Volume, by material and method

### CsV4Se8O24Cl (I4)
| source | value | notes |
|---|---|---|
| r²SCAN+U | 15.6 Å³/atom | calculated |
| expt. | 15.24 Å³/atom | 100 K, diffraction |

### Ba2ErCl7 (P21/c)
| source | value | notes |
|---|---|---|
| r²SCAN+rVV10 | 27.26 Å³/atom | calculated |
| expt. | 27.70 Å³/atom | 300 K, diffraction |

### NiAs-type IrSn (P63/mmc)
| source | value | notes |
|---|---|---|
| RPBE | 20.18 Å³/atom | calculated |
| DFT-PBEsol | 19.2 Å³/atom | calculated |
| hybrid DFT (HSE06) | 19.21 Å³/atom | calculated |
| DFT-PBE | 19.92 Å³/atom | calculated |
| DFT (LDA) | 18.75 Å³/atom | calculated |
| expt. | 19.05 Å³/atom | diffraction |

### C10H9AuBrNS (P-1)
| source | value | notes |
|---|---|---|
| r²SCAN+rVV10 | 11.62 Å³/atom | calculated |
| expt. | 12.16 Å³/atom | 223 K, diffraction |

### C6H24F2N12O10P2 (P1)
| source | value | notes |
|---|---|---|
| r²SCAN+rVV10 | 8.79 Å³/atom | calculated |
| expt. | 9.43 Å³/atom | 297 K, diffraction |

### α-K2ZnBr4
| source | value | notes |
|---|---|---|
| r²SCAN+rVV10 | 31.96 Å³/atom | calculated |
| DFT-PBE | 35.9 Å³/atom | calculated |
| DFT (r2SCAN) | 33.56 Å³/atom | calculated |
| expt. | 33.26 Å³/atom | 291 K, diffraction |

### CeCoGeH (P4/nmm)
| source | value | notes |
|---|---|---|
| DFT-PBEsol | 14.13 Å³/atom | calculated |
| DFT (r2SCAN) | 14.63 Å³/atom | calculated |
| PET-OMat-S (machine-learned potential) | 14.74 Å³/atom | calculated |
| MACE-MPA-0 (machine-learned potential) | 14.71 Å³/atom | calculated |
| DFT (LDA) | 13.85 Å³/atom | calculated |
| expt. | 15.78 Å³/atom | diffraction |

### CoCl2·2H2O (C2/m)
| source | value | notes |
|---|---|---|
| DFT-PBEsol | 11.73 Å³/atom | calculated |
| r²SCAN+U+rVV10 | 11.82 Å³/atom | calculated |
| rSCAN | 11.84 Å³/atom | calculated |
| DFT (r2SCAN) | 11.98 Å³/atom | calculated |
| r²SCAN+rVV10 | 11.65 Å³/atom | calculated |
| expt. | 12.02 Å³/atom | 5 K, diffraction |

### dolomite-type BaTi(BO3)2
| source | value | notes |
|---|---|---|
| DFT-PBEsol | 11.9 Å³/atom | calculated |
| DFT-PBE | 12.41 Å³/atom | calculated |
| DFT (r2SCAN) | 12.03 Å³/atom | calculated |
| MACE-MPA-0 (machine-learned potential) | 12.43 Å³/atom | calculated |
| hybrid DFT (HSE06) | 12.08 Å³/atom | calculated |
| expt. | 11.92 Å³/atom | diffraction |

### KNd2CuS4 (Cmcm)
| source | value | notes |
|---|---|---|
| r²SCAN+rVV10 | 24.28 Å³/atom | calculated |
| r²SCANh | 24.7 Å³/atom | calculated |
| hybrid DFT (HSE06) | 24.84 Å³/atom | calculated |
| DFT (r2SCAN) | 24.69 Å³/atom | calculated |
| expt. | 24.27 Å³/atom | diffraction |

### C5H6NO3P (Pna21)
| source | value | notes |
|---|---|---|
| r²SCAN+rVV10 | 9.52 Å³/atom | calculated |
| expt. | 10.07 Å³/atom | 295 K, diffraction |

### BaTb2ZnO5 (Pnma)
| source | value | notes |
|---|---|---|
| DFT (r2SCAN) | 13.96 Å³/atom | calculated |
| expt. | 14.15 Å³/atom | diffraction |

### Ge(TeO3)2 (P21/c)
| source | value | notes |
|---|---|---|
| DFT-PBEsol | 14.69 Å³/atom | calculated |
| hybrid DFT (HSE06) | 15.47 Å³/atom | calculated |
| DFT-PBE | 15.9 Å³/atom | calculated |
| DFT (r2SCAN) | 15.34 Å³/atom | calculated |
| r²SCANh | 15.25 Å³/atom | calculated |
| expt. | 14.81 Å³/atom | 293 K, diffraction |

### lucabindiite (KAs4O6Cl)
| source | value | notes |
|---|---|---|
| DFT-PBEsol | 17.82 Å³/atom | calculated |
| DFT (r2SCAN) | 17.8 Å³/atom | calculated |
| PET-MAD-S 1.6 (machine-learned potential) | 17.8 Å³/atom | calculated |
| SevenNet-l3i5 (machine-learned potential) | 18.69 Å³/atom | calculated |
| hybrid DFT (HSE06) | 18.29 Å³/atom | calculated |
| expt. | 17.68 Å³/atom | diffraction |

### Na2AgSb (Cmcm)
| source | value | notes |
|---|---|---|
| DFT-PBEsol | 25.64 Å³/atom | calculated |
| DFT (r2SCAN) | 26.22 Å³/atom | calculated |
| DFT-PBE | 26.85 Å³/atom | calculated |
| DFT (LDA) | 24.01 Å³/atom | calculated |
| PET-OMAD-S+D3(BJ) (machine-learned potential) | 23.59 Å³/atom | calculated |
| expt. | 26.50 Å³/atom | diffraction |

### C24H16N2 (P-1)
| source | value | notes |
|---|---|---|
| r²SCAN+rVV10 | 9.66 Å³/atom | calculated |
| expt. | 10.53 Å³/atom | 293 K, diffraction |